Computed values

* Y3Co2Ga (P4/mmm), -2.25% biaxial strain in the (001) plane: LDA (VWN) DOS within ~0.2 eV of EF 0.644 states/eV per atom, degree of spin polarisation around EF 6.86 %, largest local magnetic moment (spin contribution) 0.588 μB
* 4H-zinc monosulfide (P6_3mc, hexagonal), P = 7.5 GPa: PBEsol volume per atom 17.8 Å³ per atom [lab value: ZnS (4-layer polytype, P63mc) at ambient pressure: volume = 19.81 Å³/atom (diffraction)]